Simulation summary

DFT (PBEsol) run on Sr2HfO4 [I4/mmm], at 15 GPa finished: atomic volume = 13.7 Å³ per atom
DFT (r2SCAN) run on Na2Li2RhO4 [C2/m] finished: atomic volume = 11.0 Å³ per atom
DFT (PBEsol) run on ScPt6Ag [P4/mmm], biaxial ε_∥ = -0.8%, (001) plane finished: atomic volume = 15.3 Å³ per atom
DFT (LDA) run on BaPbAg2Te2F2 [P4mm] finished: atomic volume = 22.1 Å³ per atom
TM run on Rb2InAsBr6 [R-3] finished: atomic volume = 34.1 Å³ per atom
BLYP run on La2RhNiB2N2 [P-4m2] finished: atomic volume = 14.2 Å³ per atom
PET-OMat-S+D3(BJ) (machine-learned potential) run on C8H28F6N2O4V2 [P-1], at 2 GPa finished: atomic volume = 7.9 Å³ per atom
HSE06+D3 run on PN2Cl5 [P1] finished: atomic volume = 28.9 Å³ per atom
AM05 run on CdSiBr6 [R-3] finished: atomic volume = 27.5 Å³ per atom
hybrid DFT (HSE06) run on indium sesquioxide [Cmc2_1] finished: atomic volume = 19.6 Å³ per atom [experiment: In2O3 (R-3c): volume 12.61 Å³/atom (diffraction)]
hybrid DFT (HSE06) run on IrAsTe [Pca21] finished: atomic volume = 19.6 Å³ per atom
r²SCAN+rVV10 run on NbCoSe2 [P-4m2], +1.2% biaxial strain in the (001) plane finished: atomic volume = 21.5 Å³ per atom
DFT (PBEsol) run on ErLuNi2Ga4 [Amm2] finished: atomic volume = 16.3 Å³ per atom
rev-vdW-DF2 run on Cs2TlScCl6 [P4/mmm] finished: atomic volume = 33.2 Å³ per atom
HISS run on L10 VRh, +1% uniaxial strain parallel to [100] finished: atomic volume = 13.1 Å³ per atom [experiment: unstrained VRh (P4/mmm): volume 13.58 Å³/atom (diffraction)]
DFT (r2SCAN) run on Ba2CdTe3 [Pnma] finished: atomic volume = 38.3 Å³ per atom [experiment: volume 37.20 Å³/atom (293 K, diffraction)]
mBEEF run on B2 VRu [Pm-3m], started as CsCl type finished: atomic volume = 13.2 Å³ per atom [experiment: volume 13.37 Å³/atom (diffraction)]
DFT (PBEsol) run on Au2Ga [Fm-3m] finished: atomic volume = 18.6 Å³ per atom [experiment: Au2Ga (Cmc21): volume 16.81 Å³/atom (diffraction)]
EAM (force field) run on Co2Ni3Pd3 [P2/m], -2% uniaxial strain parallel to [010] finished: atomic volume = 12.6 Å³ per atom
rVV10 run on C3HClTe3 [P2_1/c], pressurized to 4 GPa finished: atomic volume = 19.7 Å³ per atom
DFT (r2SCAN) run on ZrPd2NiSi4 [Pm] finished: atomic volume = 14.9 Å³ per atom
r²SCAN+SOC run on Ca2Cu2BiSb [P-4m2] finished: atomic volume = 23.6 Å³ per atom
N12 run on CdCoF5 [Immm], magnetic moments reversed on every other (001) plane finished: atomic volume = 13.9 Å³ per atom
DFT (LDA) run on VMo3 [Fm-3m], pressurized to 7.5 GPa finished: atomic volume = 14.1 Å³ per atom